Q: What does DFT-r2SCAN give for Pb3CdS2Se2 (space group R3m, rhombohedral)?
A: The hole mass (harmonic mean over directions) is 0.299 m_e.

Q: What does HSE06+D3 give for Cu2TeBr6 (space group R-3, rhombohedral)?
A: The lattice constant a is 6.854 Å, the lattice constant c is 19.96 Å, the density is 4.504 g/cm³, the mean distance to the nearest neighbour is 2.415 Å, the shortest distance from Te to its first shell of neighbours is 2.725 Å and the longest distance from Te to its first shell of neighbours is 2.725 Å.

Task: estimate the DFT-PBEsol result for ZrNb2Al (space group P4/mmm).
Answer: lowest optical phonon at the zone centre (negative if imaginary) 121.8 cm⁻¹, resistivity from phonons at 300 K (in the basal plane) 40.22 μΩ cm, resistivity from phonons at 300 K (along c) 47.15 μΩ cm, electron-phonon coupling constant λ 0.821 and electrons' mean free path at 300 K 2.567 nm

Q: What does DFT-r2SCAN give for potassium hexabromohafnate (K2HfBr6) (space group C2/m, monoclinic)?
A: The mean distance from the K site to its 5 nearest neighbours is 3.421 Å.

Task: estimate the DFT-PBEsol result for BaPbMgO2Br2 (space group Cm, monoclinic).
Answer: bulk modulus 35 GPa

Q: What does PET-MAD-S 1.6+D3(BJ) (machine-learned potential) give for RbNaMg2P2 (space group P4mm, tetragonal)?
A: The shear modulus (Hill average) is 18.76 GPa, the Young's modulus (Hill average) is 45.68 GPa, the elastic constant C11 is 84.79 GPa, the elastic constant C12 is 4.87 GPa, the elastic constant C13 is 15.90 GPa and the elastic constant C33 is 26.94 GPa.

Q: What does DFT-PBEsol give for InAl3P2Sb2 (space group R3m, rhombohedral)?
A: The formation energy is -0.22 eV/atom.

Task: estimate the SG4 result for tetragonal scheelite bismuth vanadium tetraoxide (+1% biaxial strain in the (001) plane).
Answer: volume 12.7 Å³/atom
Experimentally, unstrained BiVO4 (Pbcn) has a volume of 13.51 Å³/atom (diffraction).

Task: estimate the DFT-PBEsol result for VZn5 (space group Cmmm, orthorhombic).
Answer: lowest optical phonon at the zone centre (negative if imaginary) 122.5 cm⁻¹

Q: What does PET-MAD-S 1.6+D3(BJ) (machine-learned potential) give for Bi4Se4Br3Cl (space group Cm, monoclinic)?
A: The bulk modulus is 23 GPa.

Q: What does DFT (LDA) give for CaLaS2 (space group R-3m, rhombohedral)?
A: The density of states within about 0.2 eV of the Fermi level is 0.377 states/eV per atom and the mean Fermi velocity is 5.799 10⁵ m/s.

Task: estimate the PET-OMat-S (machine-learned potential) result for KAg2Sb (space group Fm-3m, cubic).
Answer: bulk modulus 37 GPa

Task: estimate the r2SCAN+D3(BJ)-ATM result for K4AgCl5 (space group R-3m, rhombohedral).
Answer: formation energy -1.95 eV/atom

Task: estimate the DFT-PBEsol result for BaAg2GaGe (space group I4mm).
Answer: formation energy -0.36 eV/atom

Q: What does DFT-r2SCAN give for Pd3Ag2AuO6 (space group P2/m, monoclinic)?
A: The density is 8.360 g/cm³, the mean distance to the nearest neighbour is 2.045 Å, the lattice constant a is 4.485 Å, the lattice constant b is 5.390 Å, the lattice constant c is 6.953 Å and the β of the conventional cell is 101.9 °.

Task: estimate the DFT-PBEsol result for HfTiNS (space group R3m).
Answer: density of states within about 0.2 eV of the Fermi level 0.611 states/eV per atom, mean Fermi velocity 4.146 10⁵ m/s, shear modulus (Hill average) 124.3 GPa, Young's modulus (Hill average) 308.3 GPa, elastic constant C11 339.0 GPa and elastic constant C12 98.37 GPa

Task: estimate the WC result for L21 TaNi2Al (+1% biaxial strain in the (001) plane) (remark: without LO-TO splitting).
Answer: highest zone-center phonon frequency 316 cm-1

Q: What does DFT-r2SCAN give for WV2B6 (space group P6/mmm)?
A: The formation energy is -0.55 eV/atom.

Task: estimate the DFT-r2SCAN result for LaAuGa6 (space group P4/mmm) (+2% biaxial strain in the (100) plane).
Answer: lattice constant c 7.864 Å, density 7.854 g/cm³, mean distance to the nearest neighbour 2.658 Å, shortest distance from Au to its first shell of neighbours 2.621 Å, longest distance from Au to its first shell of neighbours 2.673 Å and strain normal to the (100) plane -2.650 %

Task: estimate the r2SCAN-L result for Ca2IrO3 (space group Immm, orthorhombic).
Answer: density of states within about 0.2 eV of the Fermi level 0.398 states/eV per atom

Q: What does r2SCAN+SOC give for HfTaV (space group Imma, orthorhombic)?
A: The calculated band gap is 0.00 eV.

Q: What does DFT-HSE06 give for HfPd2Al (space group P4/mmm) (remark: doubtful: it includes the strain energy of another functional's geometry)?
A: The energy relative to the Fm-3m structure is 102.0 meV/atom.

Q: What does r2SCAN+rVV10+SOC give for Sc4AsSb2Bi (space group P2/m, monoclinic)?
A: The density of states within about 0.2 eV of the Fermi level is 0.157 states/eV per atom.

Q: What does optB88-vdW give for Ag2RhO2F (space group P-3m1, trigonal) (remark: doubtful: the gap is so narrow that the bands may be crossed or inverted)?
A: The calculated smallest direct gap is 0.073 eV.